First-principles data

DFT (r2SCAN) predicts that Ni2GeTe [Pmmn] has a Ni-site Vzz of -2.10 ×10²¹ V/m², a η of the EFG at Ni of 0.75, a magnitude of CQ(Ni) of 8.21 MHz, a highest zero-field quadrupole resonance frequency of the Ni nuclei of 4.48 MHz, a Ge-site Vzz of 5.39 ×10²¹ V/m² and a η of the EFG at Ge of 0.85. DFT (r2SCAN) gives Ti6GaSi [P-6m2, no. 187] a calculated band gap Eg of 0.0 eV. hybrid DFT (HSE06) predicts that MgFe2Br8 [C2/m, no. 12] has a calculated band gap Eg of 2.8 eV. r2SCAN+rVV10 predicts that Cs2Sn2ICl5 [Amm2, no. 38] has a valence-band separation Ev1 − Ev2 of 1.70 eV. DFT (r2SCAN) predicts that Zr2Rh3Pd3 [Pmmm, no. 47] has a μ0M of 0.097 T and a DOS spin polarization at EF of -9 %. r2SCAN+rVV10 predicts that La2Te [Cmcm, no. 63] has a heat of formation of -1.2 eV per atom. DFT (r2SCAN) gives La3CoGa5 [P-62m] an avg. Bader vol. (La) of 22.9 Å³, an avg. Bader vol. (Co) of 17.3 Å³ and an avg. Bader vol. (Ga) of 22.4 Å³. hybrid DFT (HSE06) predicts that BaAg2SiTe2Se2 [C2, no. 5] has a calculated Eg (direct) of 0.77 eV, a calculated Eg (with SOC) of 0.78 eV and a calculated lowest direct bandgap including spin-orbit interaction of 0.78 eV. DFT (r2SCAN) gives Ca2PdPt3Ga4 [P-4m2, no. 115] an electron occupation of the 4p subshell per gallium atom of 2.3 and a centroid of the occupied Ga 4p PDOS (EF = 0) of -3.48 eV. DFT (r2SCAN) gives ErTaO4 [P2/c] an average volume per atom of 12 A^3/atom. In the lab, it shows a volume of 12.17 Å³/atom (diffraction). DFT (r2SCAN) gives LiScNiGe [F-43m, no. 216] an n-type DOS effective mass of 4.0 m₀, an electron effective density of states (Nc) at room temperature of 2e+20 cm⁻³, an energy of the next conduction band above the lowest one of 1.42 eV, an effective hole mass of 0.41 m₀, a valence-band density-of-states effective mass of 2.3 m₀ and a 300 K effective density of valence-band states NV of 8.9e+19 cm⁻³. r2SCAN+U predicts that AgCoIrF6 [P-31c, no. 163] has an n-type DOS effective mass of 0.55 m₀, an electron effective density of states (Nc) at room temperature of 1e+19 cm⁻³, an energy separation to the next conduction band of the same spin of 0.34 eV, an effective hole mass of 7.9 m₀, a valence-band density-of-states effective mass of 11 m₀ and a 300 K effective density of valence-band states NV of 9.3e+20 cm⁻³. DFT (r2SCAN) predicts that Y3PdAu2 [P4/mmm] has an Y 4d contribution to N(EF) in states per eV per Y atom of 0.75, a Pd 4d contribution to N(EF) in states per eV per Pd atom of 0.23 and an Au 5d contribution to N(EF) in states per eV per Au atom of 0.097. DFT (r2SCAN) gives Ti3CuC [Pm-3m, no. 221] a mean atoms-in-molecules (AIM) charge on Ti of 1.37 e, a mean atoms-in-molecules (AIM) charge on Cu of -1.75 e and a mean atoms-in-molecules (AIM) charge on C of -2.37 e. r2SCAN+rVV10 predicts that RaIn2Po4 [I422, no. 97] has a conduction-band effective mass parallel to the ab plane of 0.21 m₀ and an effective electron mass in the c direction of 0.22 m₀. DFT (r2SCAN) predicts that MnCo3 [I4/mmm] has a heat of formation of -0.1 eV per atom.